DFT results

| Compound | Space group | System | experiment | Method | Remark | V/N [Å³/atom] |
|---|---|---|---|---|---|---|
| GaHg2NaO4 | I-42m, tetragonal | - | - | optB88-vdW | doubtful: it relaxed to a cell whose proportions differ from the given one's by over 8% | 15.4 |
| Fe3Mn3Ni2Pt2 | P4mm, tetragonal | under an applied pressure of 1.5 GPa | - | DFT (PBEsol) | - | 12.1 |
| Au4Bi4Sr | I4/m, tetragonal | - | - | DFT (PBEsol) | - | 26.5 |
| AlPd2Y | P63/mmc, hexagonal | (0001) in-plane biaxial strain of -1% | - | r2SCAN meta-GGA | - | 18.5 |
| MnAu4Mg3 | I4/mmm | +0.75% biaxial strain in the (001) plane | - | DFT (PBEsol) | - | 16.9 |
| AsP3Sc2Ti6 | Amm2, orthorhombic | - | - | r2SCAN meta-GGA | - | 16.0 |
| MnRu3Sc2 | P-3m1, trigonal | - | - | PET-OMat-S (machine-learned potential) | - | 15.4 |
| BaNb2O6 | Pmma | -1.6% biaxial strain in the (010) plane | unstrained BaNb2O6 (P21/c): volume = 13.86 Å³/atom (diffraction) | DFT (PBEsol) | - | 13.5 |
| F4SbTl | C2, monoclinic | - | F4SbTl (P21/c): volume = 18.04 Å³/atom (diffraction) | r2SCAN meta-GGA | - | 19.1 |
| In5Sn2 | C2/m | +1% uniaxial strain along [100] | - | DFT (PBEsol) | - | 25.7 |
| SnGe | C2/m | -2.4% biaxial strain in the (010) plane | - | revTPSS | - | 21.6 |
| C4HClN2S2 | P21/c, monoclinic | under an applied pressure of 1 GPa | C4HClN2S2 (P21/c) at ambient pressure: volume = 16.40 Å³/atom (100 K, diffraction) | r2SCAN+D3(BJ) | - | 14.9 |
| C16H48Ge4Tl2P2 | P-1, triclinic | - | - | rVV10 | doubtful: the cell isn't fully relaxed | 10.3 |
| As2Ba3Bi | P-62m, hexagonal | - | - | DFT (PBEsol) | - | 37.9 |
| Ni5Pt7 | Pmm2, orthorhombic | (010) in-plane biaxial strain of +1% | - | PET-OMat-S (machine-learned potential) | - | 13.9 |
| PtS8TiZr2 | P2/m, monoclinic | uniaxial strain ε = +3.6% along [010] | - | r2SCAN+D3(BJ) | - | 21.3 |